When TiCu2Al (space group Fm-3m) (+1% (110) biaxial strain) is calculated with HISS, the volume is 14 Å³ per atom. In experiments on unstrained TiCu2Al (Fm-3m), the volume is 13.66 Å³/atom (diffraction). When AgTaO3 (space group C2/m) is calculated with r2SCAN-L, the computed smallest direct gap is 2.108 eV.